formula & symmetry & case & theory & remark & result & lab value \\
\hline
Zr$_2$CN & Pmmn & - & hybrid DFT (HSE06) & doubtful: it includes the strain energy of another functional's geometry & E$_f$ -1.5 eV per atom & - \\
Ba2LaBiO6 & C2/m & -4.5% uniaxial strain along [010], other dimensions held & DFT (PBEsol) & - & strain energy 20.17 meV per atom; applied uniaxial stress (σ > 0 for tension) -8.903 GPa & - \\
Rb$_2$K$_2$Na$_4$SeS$_3$ & I4mm & - & DFT (PBEsol) & - & mean high-frequency relative permittivity 3.725; polarization-averaged long-wavelength refractive index 1.930; optical birefringence (extraordinary minus ordinary) 0.001 & - \\
BaCa2P2 & P-3m1 & -1.5% uniaxial strain along [11-20] & SCAN & - & atomic volume 31 Å³ per atom & - \\
ZnO & F$\bar{4}$3m & ε_[001] = -1.2%, uniaxial & Tersoff (force field) & without LO-TO splitting & highest phonon wavenumber at q = 0 (without LO–TO splitting) 687 1/cm & ZnO (P63mc): highest zone-centre phonon = 552 cm⁻¹ (the silent B1 mode, at 10 K, by inelastic neutron scattering, on a single crystal) \\
BeCd$_2$Se$_3$ & P3m1 & - & DFT (PBEsol) & doubtful & mean high-frequency relative permittivity 7.349; polarization-averaged long-wavelength refractive index 2.711 & - \\
Nb$_2$Mn & I4/mcm & - & HISS & without LO-TO splitting & highest phonon wavenumber at q = 0 (without LO–TO splitting) 329 1/cm & - \\
NaGeN & P63mc & - & PET-OMat-S (machine-learned potential) & - & atomic volume 15 Å³ per atom & - \\
thortveitite (Sc2Si2O7) & C2/m & - & mBEEF & - & calculated band gap E$_g$ 4.9 eV & - \\
Si$_2$GeSn & Fmm2 & - & DFT (r2SCAN) & - & atomic volume 25 Å³ per atom & - \\
PbCl4 & C2/c & - & LDA+SOC & - & atomic volume 27 Å³ per atom & volume = 30.40 Å³/atom (150 K, diffraction) \\
TlInBr$_2$Cl & P1 & - & DFT (r2SCAN) & - & effective mass of electrons 0.41 m_e & - \\